Simulation summary

At the r2SCAN meta-GGA level, Sr2MgAg (P4mm) shows an a-axis lattice constant of 3.821 Å, a c lattice constant of 9.224 Å, a calculated density of 3.790 g/cm^3 and an average nearest-neighbor distance ⟨d_NN⟩ of 3.193 Å. At the r2SCAN meta-GGA level, In4AlSb3P2 (Cm) (+1% biaxial strain in the (001) plane) shows a calculated direct band gap of 0.406 eV. At the DFT (PBEsol) level, RuNb2 (P-3m1, No. 164) (2 GPa) shows a density of states within about 0.2 eV of the Fermi energy of 0.487 states/eV per atom. At the PET-OMAD-S (machine-learned potential) level, Sc3Zr (Pmm2) shows a lowest ω_opt(Γ) (< 0 if imaginary) of 100.2 cm^-1. According to DFT-LDA, Al3GaN3As (P3m1, No. 156) (under biaxial strain of -2.4% in the (0001) plane) has a density of states within about 0.2 eV of the Fermi energy of 0.229 states/eV per atom and a direction-averaged in-plane stress σ_ip (positive for tension) of -5.070 GPa. According to DFT (PBEsol), ZnFeTi4 (P4/mmm, No. 123) has a density of states within about 0.4 eV of the Fermi energy of 0.831 states/eV per atom. At the mTASK level, wurtz-stannite CdAg2SiS4 shows a hole effective mass m_h* harmonically averaged over directions of 1.008 m_0. According to HSE06 hybrid DFT, ordered Zn0.5Cd0.5Te (Pmn21, No. 31) (remark: doubtful: it includes the strain energy of another functional's geometry) has a ZnTe–CdTe mixing energy (P42/mnm endmembers as reference) of 18.56 meV atom⁻¹. According to HSE12s, HgMn2SeTe2 (Cm, No. 8) (remark: not the ground state) has a maximum site-projected spin moment of 4.693 μB. According to DFT (PBEsol), Al4N3P (I-42m, No. 121) (remark: without LO-TO splitting) has a highest Γ-point phonon frequency of 656 cm^-1. According to DFT (PBEsol), LaSc5O9 (Cm) (-0.8% uniaxial strain along [010]) (remark: without LO-TO splitting) has a highest Γ-point phonon frequency of 667 cm^-1. According to PET-MAD-S 1.6 (machine-learned potential), GaCu2TiLa (I-4m2, No. 119) has a bulk modulus B_0 of 90 GPa. At the r2SCAN meta-GGA level, LiNaSO4 (I-4, No. 82) (lattice fixed to that of NaLiSeO4) shows a lowest ω_opt(Γ) (< 0 if imaginary) of 113.3 cm^-1. At the PET-OMat-S (machine-learned potential) level, pirquitasite (SnZnAg2S4) (I-4, No. 82) shows an average volume per atom of 23.6 Å³/atom. At the r²SCAN+SOC level, In3RhIr2Mg3 (P-62m, No. 189) shows an average volume per atom of 17.5 Å³/atom. At the PET-MAD-S 1.6 (machine-learned potential) level, RbCsGeCl4 (I4mm, No. 107) shows a lowest ω_opt(Γ) (< 0 if imaginary) of -108.6 cm^-1. At the MVS level, Al2Sc2YN5 (Cm, No. 8) shows a hole effective mass m_h* harmonically averaged over directions of 0.462 m_0. At the TM level, MgScCu2 (Fm-3m) shows a density of states within about 0.2 eV of the Fermi energy of 0.657 states/eV per atom and a mean magnitude of the group velocity on the Fermi surface of 5.056 10⁵ m/s. At the SevenNet-l3i5 (machine-learned potential) level, SnInMg6 (P4/mmm, No. 123) shows a bulk modulus B_0 of 41 GPa. At the EAM (force field) level, Cu4AgTi (F-43m, No. 216) shows an average volume per atom of 13.9 Å³/atom. According to B3LYP, B3PAsSb (Cm) has a calculated direct band gap of 2.417 eV. According to TASK, ZnSiSb2 (I-42d, No. 122) has an effective mass of electrons of 0.18 m_0. According to HSE03, AgSn2Te3 (Immm) (+2% uniaxial strain along [010]) has a density of states within about 0.2 eV of the Fermi energy of 0.366 states/eV per atom, an E_strain of 2.734 meV atom⁻¹ and an axial stress under uniaxial loading (tensile positive) of 1.549 GPa. According to DFT (PBEsol), InSrO6I (P312, No. 149) (lattice fixed to that of RaInO6I) has a lowest ω_opt(Γ) (< 0 if imaginary) of 67.12 cm^-1, an average high-frequency dielectric constant of 3.361 and a static refractive index n(0) averaged over directions of 1.833. At the DFT (PBEsol) level, rock salt CdS (Fm-3m, No. 225) (+1% (110) biaxial strain, out-of-plane dimension fixed) (remark: without LO-TO splitting) shows a highest Γ-point phonon frequency of 136 cm^-1. Experimentally, CdS (F-43m) has a highest zone-centre phonon of 246 cm⁻¹ (film, 4.1 nm, 100 K, in situ resonant Raman). According to optPBE-vdW, Bi3Ba2 (C2/m, No. 12) has a density of states within about 0.4 eV of the Fermi energy of 0.456 states/eV per atom. At the HSE06 hybrid DFT level, Cu3Ir4Pb2 (P-3m1) shows a calculated bandgap of 0.00 eV. According to PBEsol+DMFT, MoYO3 (Pnma, No. 62) (uniaxial strain ∥ [001]: -1.2%) (remark: not the ground state) has a largest persistent d-electron local moment in the paramagnet of 2.639 μB and a largest instantaneous d-shell moment m_inst of 2.838 μB. According to DFT (PBEsol), Pd2ZrO6 (P-31m, No. 162) (uniaxial strain ∥ [1-100]: +1%) has an average volume per atom of 11.2 Å³/atom. At the PET-OMat-S (machine-learned potential) level, MnBi2CuO6 (C2/m, No. 12) (remark: not the ground state; without LO-TO splitting) shows a highest Γ-point phonon frequency of 565 cm^-1. According to HSE06 hybrid DFT, Al5N3O3 (Pmm2, No. 25) (remark: doubtful) has a hole effective mass m_h* harmonically averaged over directions of 2.427 m_0. At the PET-OMAD-S (machine-learned potential) level, AuHfTi (P-3m1, No. 164) shows a lowest ω_opt(Γ) (< 0 if imaginary) of 52.96 cm^-1.